Within GGA-PBEsol, YFeB in P4/nmm (remark: doubtful: it relaxed to a cell whose proportions differ from the given one's by over 8%) is found to have an atomic volume of 15.5 A^3/atom. γ-InSe in #160 (at p = 3 GPa) was studied in r2SCAN+D3(BJ), where its atomic volume equals 27.2 A^3/atom. SrNa₄P₂ in #166 was studied in r²SCAN, where its atomic volume equals 23.8 A^3/atom. Within GGA-PBEsol, L12 Ir₃Ti (-1% (111) biaxial strain) is found to have an atomic volume of 13.9 A^3/atom. When unstrained Ir3Ti (Pm-3m) is measured, the volume is 14.21 Å³/atom (diffraction). MgSiO₃ post-perovskite in #63 was studied in TM, where its atomic volume equals 8.2 A^3/atom. Experimentally, MgSiO3 (Pbca) has a volume of 10.43 Å³/atom (diffraction). KN₃ in #166 was studied in DFT-LDA, where its atomic volume equals 18.7 A^3/atom. Experimentally, KN3 (I4/mcm) has a volume of 16.62 Å³/atom (diffraction). Pt₅YAs in #123 was studied in r²SCAN, where its atomic volume equals 17.0 A^3/atom. CaNaAs in #216 was studied in PET-OMat-S+D3(BJ) (machine-learned potential), where its atomic volume equals 26.7 A^3/atom.